{"compound": "ordered Ga0.25Al0.75Sb", "space_group": "I-42m, #121", "system": "substitutional Te on the Sb site, sublattice concentration 1/20", "method": "PET-OMAD-S (machine-learned potential)", "substitutional energy [eV]": -0.39}
{"compound": "Ni5FeAs", "space_group": "P4/mmm, #123", "method": "WC", "total magnetic moment per atom [μB/atom]": 0.68}
{"compound": "Ni4Pt3", "space_group": "Immm, #71", "method": "r²SCAN", "total magnetic moment per atom [μB/atom]": 0.65}
{"compound": "Sc4GeTe4", "space_group": "C2/m, #12", "system": "substitutional Bi on the Te site (4-fold site), sublattice concentration 1/24", "method": "r2SCAN+SOC", "DOS within ~0.4 eV of EF [states/eV per atom]": 0.166}
{"compound": "Y2GeCl2", "space_group": "R-3m, #166", "method": "r2SCAN+D3(BJ)", "a [angstrom]": 4.062, "unit-cell parameter c [angstrom]": 27.66}
{"compound": "Al2In5Sb7", "space_group": "P1, #1", "system": "substitutional Sn on the In site (site 1 of 3), sublattice concentration 1/10", "method": "GGA-PBEsol", "theoretical energy of the lowest unoccupied state relative to the highest occupied state [eV]": 0.000}
{"compound": "Mg2Sn2GeO8", "space_group": "C2/m", "system": "(100) surface, 15.0 Å film", "method": "HSE", "average nearest-neighbor distance [angstrom]": 1.924, "slab thickness between the outermost nuclei [angstrom]": 13.56, "closest atom–atom distance [angstrom]": 1.815}
{"compound": "GaZn2CuY4(11-20) surface", "space_group": "R-3m, #166", "system": "d_slab = 4.9 Å", "method": "r²SCAN", "surface energy per unit area [J m-2]": 1.16}
{"compound": "GaPd2Ba(11-20) surface", "space_group": "R-3m, #166", "system": "d_slab = 8.8 Å", "method": "HSEsol+SOC", "theoretical bandgap [eV]": 0.00}
{"compound": "CuScOS", "space_group": "R-3m, #166", "method": "r²SCAN", "formation energy [eV per atom]": -2.14}
{"compound": "PdNi5Se8", "space_group": "I-4m2", "method": "PBEsol+DMFT", "long-time d-shell moment in the paramagnet (maximum over sites) [μB]": 0.124, "max. d-shell μ_inst [μB]": 1.090}
{"compound": "europium(II) iodide(001) surface", "space_group": "P21/c, #14", "system": "d_slab = 7.7 Å", "method": "CHGNet 0.3.0 (machine-learned potential)", "surface energy per unit area [J m-2]": 0.20}
{"compound": "Ti2ZrSe6", "system": "neutral vacancy on the Se sublattice (next to 1 Ti and 2 Zr) in a sheet, simulation box of 27 atoms", "method": "r²SCAN", "vacuum work function [eV]": 5.10}
{"compound": "MnB2TiO6", "space_group": "R-3", "system": "Al substituting for B, 7.14% Al", "method": "GGA-PBEsol", "theoretical largest spacing between adjacent energy levels near the Fermi level [eV]": 0.936, "theoretical energy of the lowest unoccupied state relative to the highest occupied state [eV]": 0.936}
{"compound": "tetragonal AlPt3", "space_group": "P4/mbm, #127", "method": "vdW-DF-cx", "DOS within ~0.4 eV of EF [states/eV per atom]": 0.547}
{"compound": "Ru3WSi2", "space_group": "P4/mmm, #123", "system": "neutral N interstitial, simulation box of 24 atoms", "method": "TASK", "remark": "doubtful", "DOS within ~0.4 eV of EF [states/eV per atom]": 0.333}
{"compound": "nickel stannate", "space_group": "R-3, #148", "method": "r²SCAN", "largest local magnetic moment (spin contribution) [μB]": 1.679}
{"compound": "hexagonal tungsten mononitride", "space_group": "P-6m2, #187", "method": "GGA-PBEsol", "average volume per atom [Å^3/atom]": 10.1, "lab value": "volume = 10.23 Å³/atom (diffraction)"}
{"compound": "ZnCd2S3", "space_group": "Cm, #8", "system": "neutral vacancy on the S sublattice (site 3 of 6), simulation box of 36 atoms", "method": "HSE", "theoretical largest spacing between adjacent energy levels near the Fermi level [eV]": 2.265, "theoretical energy of the lowest unoccupied state relative to the highest occupied state [eV]": 2.265}
{"compound": "Au2MgCaBa", "space_group": "I-4m2, #119", "system": "neutral vacancy on the Ba sublattice, simulation box of 25 atoms", "method": "r²SCAN", "mean outward relaxation of the nearest neighbours around the defect [angstrom]": 0.012, "max. displacement of host atoms [angstrom]": 0.355}
{"compound": "Sr3NiAl3Ge2", "space_group": "P31m", "method": "HSE", "DOS within ~0.4 eV of EF [states/eV per atom]": 0.355}
{"compound": "PtFeSc2", "system": "film with its surfaces parallel to the (110) planes, around 11 Å in thickness", "method": "HSE", "spin polarization ratio near the Fermi energy [%]": -0.69, "largest local magnetic moment (spin contribution) [μB]": 2.724}
{"compound": "ordered CdSe0.8Te0.2(100) surface", "space_group": "I-4, #82", "system": "d_slab = 4.9 Å", "method": "DFT-LDA", "electron affinity (EA) [eV]": 4.37}
{"compound": "In2Sc6N(111) surface", "space_group": "Fm-3m, #225", "system": "d_slab = 5.1 Å", "method": "HSE", "DOS within ~0.2 eV of EF [states/eV per atom]": 1.133}